Calculated properties

DFT-r2SCAN run on Bi2Fe (space group No. 140), Sn incorporated on the Bi sublattice, 1 in 16 (remark: doubtful: it includes the strain energy of another functional's geometry) finished: ΔE_sub = -0.31 eV
DFT-r2SCAN run on Pd3Ni5Ge4 (space group Pm), neutral C interstitial, 24-atom cell, from the pure elements finished: defect formation enthalpy ΔH_f = 2.25 eV
optB88-vdW run on Hf5In (space group P4/mmm), Ti substituting for Hf (site 3 of 3), 1 in 20 finished: near-Fermi-level density of states (DOS, window half-width ≈ 0.4 eV) = 1.109 states/eV per atom
DFT (LDA) run on RbCsTe3 (space group No. 36) finished: hole eff. mass (directional harmonic avg.) = 1.136 m0
MACE-MPA-0 (machine-learned potential) run on ZnCuP2O7 (space group No. 15) finished: E_f = -1.94 eV per atom
DD-RSH-CAM run on tetragonal potassium manganese fluoride (space group No. 140) (remark: not the ground state) finished: largest single-site spin moment (m_max) = 4.727 μB; vs measured: KMnF3 (Pnma): ordered moment 4.8 μB (for Mn, give or take 0.2, at 10 K, by neutron diffraction, on a powder)
PET-MAD-S 1.6 (machine-learned potential) run on Hg2CdSeTe2 (space group No. 36) (remark: without LO-TO splitting) finished: highest optical phonon frequency at Γ = 175 cm-1
DFT-r2SCAN run on InZnLa (space group No. 186), Mg incorporated on the Zn sublattice, 1 in 8 finished: near-Fermi-level density of states (DOS, window half-width ≈ 0.4 eV) = 0.272 states/eV per atom